Calculated properties

Cd2Sn3O8 (C2/m, #12), pressure: 1.5 GPa | HSE06 | volume per atom: 13.5 A^3/atom
lithium sulphide (Pnma, #62) | r2SCAN | formation energy from the elements: -1.47 eV per atom [expt.: Li2S (Fm-3m): formation enthalpy -441.4 kJ/mol (298 K)]